Task: estimate the HSE06+D3 result for C8H20Cu2I2N4S4 (P-1) (+1.5% biaxial strain in the (010) plane).
Answer: volume 12.6 Å³ per atom
When unstrained C8H20Cu2I2N4S4 (P-1) is measured, the volume is 12.75 Å³/atom (296 K, diffraction).

Q: What does HSE06 hybrid DFT give for Al3B4P5As2 (Imm2, #44) ((010) plane strained biaxially by -0.75%)?
A: The computed minimum direct band gap is 0.352 eV.

Q: What does r2SCAN meta-GGA give for Al8Ru2Ni3Rh3 (P4/mmm, #123) ((001) plane strained biaxially by +0.5%)?
A: The volume is 12.8 Å³ per atom.

Q: What does r2SCAN meta-GGA give for D022 Al3Nb ((110) plane strained biaxially by +1%)?
A: The a-axis lattice constant is 3.849 Å, the unit-cell edge length c is 8.663 Å, the D_calc is 4.500 g/cm³, the average nearest-neighbour interatomic distance is 2.704 Å, the shortest bond length from Al to its first coordination sphere is 2.704 Å and the d_max from Al to its first coordination shell is 2.897 Å.
Experiment gives unstrained Al3Nb (DO22, I4/mmm) a density of 4.5 g/cm³ (approximate). Experiment gives unstrained Al3Nb (I4/mmm) a = 3.841, c = 8.641 Å.